HSE06 gives the V-Nb compound VNb4 (space group C2/m, no. 12) (remark: doubtful: it relaxed to a cell whose proportions differ from the given one's by over 8%) a calculated band gap Eg of 0.00 eV. r2SCAN predicts that Al1 C2 O6 Rb1 (space group R-3, no. 148) has a min. optical phonon freq. at Γ (imag. as negative) of 92.12 cm-1, a Tr(κL)/3 at 300 K of 4.326 W m-1 K-1, a lattice thermal conductivity κ⊥ (normal to c) at 300 K of 5.651 W m-1 K-1, a lattice thermal conductivity κL along c at 300 K of 1.677 W m-1 K-1 and a directionally averaged lattice thermal conductivity at 300 K without isotope scattering of 4.354 W m-1 K-1. LDA predicts that Ge5SnS5Te (space group P3m1) (-3.6% biaxial strain in the (0001) plane, other dimensions held) has an energy difference ΔE with respect to the unstrained lattice of 16.86 meV atom⁻¹ and an avg. in-plane stress (+ = tension) of -3.240 GPa. r²SCAN+rVV10 gives Pb3 Se5 Te1 Zn3 (space group P3m1, no. 156) a reciprocal of the direction-averaged inverse hole effective mass of 0.369 m₀. vdW-DF predicts that ordered Bi2S0.5Se2.5 (space group C2/m, no. 12) (remark: doubtful: it includes the strain energy of another functional's geometry) has an E_form of -0.30 eV/atom. LDA predicts that the potassium sodium antimonide K2NaSb (space group F-43m, no. 216) has an E_form of -0.46 eV/atom. As measured, unstrained Li2O (Fm-3m) has an optical gap of 6.6 eV (optical absorption). HSE06 predicts that anticotunnite Li2O (-1.2% equibiaxial strain in (001)) has a calculated band gap Eg of 7.67 eV. PBEsol gives ordered In0.6Al0.4P0.2Sb0.8 (space group R3m, no. 160) a V/N of 30.4 Å³ per atom. PBEsol predicts that the magnesium zinc oxide Mg6ZnO7 (space group R-3m, no. 166) (at p = 8 GPa) has a V/N of 9.0 Å³ per atom. LDA predicts that the barium magnesium sulfide Ba2MgS3 (space group P-3m1, no. 164) has a V/N of 25.9 Å³ per atom. PBEsol gives Rb3AuBr2 (space group Immm) an isotropic aggregate VS of 1.224 km/s and an elastic-constant Debye temperature TD of 118.5 K. LDA predicts that CuAsN2 (space group I-42d) (on the lattice of CuPN2) has a calculated band gap Eg of 0.98 eV.